[PBE0] lithium bromide (space group No. 194), -1% (10-10) biaxial strain: calculated smallest direct gap = 6.808 eV [measured: unstrained LiBr (rock salt, Fm-3m): band gap = 7.6 eV (mostly low-temperature values)]
[DFT-PBEsol] BP2Sc (space group No. 38): a-axis lattice constant = 16.96 Å, b-axis length = 5.425 Å, lattice parameter c = 5.381 Å, density = 3.159 g/cm^3, average nearest-neighbor distance = 2.039 Å, minimum first-shell distance around B = 1.838 Å
[DFT-PBE] FeB-type titanium monosilicide, under an applied pressure of 5 GPa: volume per atom = 14 Å^3/atom
[GW (G0W0@LDA)] RbTaO3 (space group Amm2): calculated smallest direct gap = 4.731 eV
[DFT-PBE] AlSi2TaO8 (space group I-4m2), on the lattice of ScSi2TaO8: average nearest-neighbor distance = 1.732 Å, average Al-site bond length (8 nearest neighbors) = 2.175 Å
[DFT-HSE06] ordered Cd0.75Zn0.25S0.75Se0.25 (space group No. 6), +0.75% strain applied along the [010] axis: calculated smallest direct gap = 2.243 eV
[DFT-PBEsol] CHfNTa (space group No. 160): volume per atom = 11 Å^3/atom
[DFT (LDA)] vacancy-ordered double perovskite cesium chlorostannate (space group No. 225): volume per atom = 28 Å^3/atom [measured: volume = 30.77 Å³/atom (diffraction)]
[DFT-PBEsol] LiMg (space group P-6m2), +1.5% biaxial strain in the (10-10) plane: volume per atom = 21 Å^3/atom
[DFT-PBE] HfZrNbN3 (space group P3m1), +1.2% biaxial strain in the (10-10) plane: lattice parameter c = 15.80 Å, density = 9.562 g/cm^3, average nearest-neighbor distance = 2.246 Å, minimum first-shell distance around N = 2.213 Å, d_max from N to its first coordination shell = 2.336 Å, strain component in the direction normal to (10-10) = -1.031 %
[HSE06@PBE] WMoTe4 (space group P-6m2), -1.5% biaxial strain in the (0001) plane, other dimensions held: calculated band gap = 1.0 eV
[r2SCAN+rVV10] F2Ge2O (space group No. 12), -1% (001) biaxial strain (remark: doubtful: two programs disagree under rev-vdW-DF2): b-axis length = 7.594 Å, average nearest-neighbor distance = 1.914 Å, d_max from Ge to its first coordination shell = 1.929 Å